CsAgSe (#129) by LDA => calculated band gap Eg 0.6 eV
ZrCu2Si2 (#139) by r2SCAN => density ρ 6.399 g/cm^3, mean NN distance 2.424 angstrom, lattice constant a 3.745 angstrom, lattice parameter c 10.16 angstrom, average nearest-neighbor distance at the 4-coordinate Cu site 2.337 angstrom
SrTaPt (#129) by HSE12s => DOS within ~0.2 eV of EF 0.710 states/eV per atom
Pb2Ge3C (#44), keeping the Sn2Ge3C lattice by LDA (remark: doubtful) => DOS within ~0.2 eV of EF 0.134 states/eV per atom
RuPtNiSi3 (#160) by r2SCAN => DOS within ~0.2 eV of EF 0.583 states/eV per atom
InAlGe2 (#123) by PET-OMAD-S (machine-learned potential) (remark: doubtful: it relaxed to a cell whose proportions differ from the given one's by over 8%) => wavenumber of the lowest-lying optical phonon at the Brillouin zone centre (negative if imaginary) 33.57 1/cm
cubic double perovskite Sr2AlTaO6 by HSE06 => lattice constant a 7.785 angstrom, density ρ 6.747 g/cm^3, mean NN distance 2.089 angstrom, shortest Al–X distance (X in the first shell) 1.915 angstrom, largest Al–ligand distance in the first coordination shell 1.915 angstrom [measured: a = 7.795 Å (polycrystal)]
CdSe (#160) by Hartree-Fock => calculated band gap Eg 7.6 eV [measured: CdSe (wurtzite, P63mc): band gap 1.75 eV (300 K)]
BaSnN2 (#129) by HSE06 => calculated band gap Eg 1.0 eV
PtB (#164) by r2SCAN => lattice constant a 3.090 angstrom, lattice parameter c 5.618 angstrom, density ρ 14.72 g/cm^3, mean NN distance 2.081 angstrom [measured: PtB (hexagonal, P63/mmc): density 17.25 g/cm³ (theoretical density from lattice)]
MgZrCu4 (F-43m) by PET-OMat-S (machine-learned potential) => cell volume per atom 15 Å^3/atom
KNa2YCl6 (#146) by LDA => cell volume per atom 26 Å^3/atom